Calculations on monoclinic CdPb2SnTe4 (P2/m) with LDA yield a volume of 30.2 Å³/atom.

With MS-PBEl, we obtain for orthorhombic Al2CoY (Cmcm) (+1.5% uniaxial strain along [100]) a volume of 17.8 Å³/atom.

With r²SCAN, we obtain for monoclinic Ga2SeTe2 (Cc) a volume of 30.3 Å³/atom.

With PBEsol, we obtain for NaLiGeF6 (P312) a volume of 12.2 Å³/atom.

Measurements on MgCd (Pmma) find a volume of 21.31 Å³/atom (diffraction). With r²SCAN, we obtain for MgCd (P4/mmm) a volume of 21.0 Å³/atom.

Calculations on BiTeF (P63mc) (+1% biaxial strain in the (0001) plane) with PBE0-1/3+SOC yield a volume of 29.0 Å³/atom.

Calculations on tetragonal BeS2Zn (P-4m2) (at 6 GPa) with PBEsol+D3(BJ) yield a volume of 15.3 Å³/atom.

With r²SCAN, we obtain for hexagonal C2GaPV4 (P-6m2) a volume of 11.4 Å³/atom.

Calculations on trigonal BeSeTe2Zn2 (P3m1) with r²SCAN yield a volume of 24.6 Å³/atom.

Calculations on orthorhombic Bi2O7Sr2 (Imma) with CHGNet 0.3.0 (machine-learned potential) yield a volume of 15.8 Å³/atom.

With r²SCAN, we obtain for rhombohedral In2Pd (R-3m) a volume of 20.9 Å³/atom.

With r²SCAN, we obtain for trigonal AgCaPd2Zn2 (P-3m1) a volume of 18.2 Å³/atom.

Calculations on monoclinic AlAsIn3N2P (Pm) with HSE06 yield a volume of 19.1 Å³/atom.

Calculations on hexagonal AuBaSi (P-6m2) with rSCAN yield a volume of 27.2 Å³/atom.

Calculations on trigonal Cu2MgSi2Y (P-3m1) with r²SCAN yield a volume of 16.4 Å³/atom.

With PBEsol, we obtain for monoclinic CdSSe2Zn2 (Cm) (+1% uniaxial strain along [100]) a volume of 23.1 Å³/atom.